Simulation summary

Calculations on BiRu₃Ti₂As (space group Cm, monoclinic) with DFT-HSE06 yield a V/N of 16.2 Å3/atom.
With DFT-HSE06, we obtain for HgLi₂SiSe₄ (space group I4̄2m, tetragonal) a V/N of 24.0 Å3/atom.
With DFT-r2SCAN, we obtain for NiIrTiSc (space group F4̄3m, cubic) a V/N of 15.1 Å3/atom.
Calculations on IrZr₆Te₂ (space group P6̄2m, hexagonal) with PET-OMat-S (machine-learned potential) yield a V/N of 22.0 Å3/atom.
Calculations on Cd2ZnTe3 (space group Cc) with DFT-HSE06 yield a V/N of 33.1 Å3/atom.
With DFT-r2SCAN, we obtain for Co₄Hf₆SiGe₅ (space group Cm, monoclinic) a V/N of 15.7 Å3/atom.
Calculations on S (space group P3₂21, trigonal) with DFT (LDA) (remark: doubtful: it relaxed to a cell whose proportions differ from the given one's by over 8%) yield a V/N of 20.7 Å3/atom. In the lab, S (Fddd) shows a volume of 25.76 Å³/atom (298 K, diffraction).
With rVV10, we obtain for Sn₃Nb₂S₁₀ (space group C2/m, monoclinic) a V/N of 23.2 Å3/atom.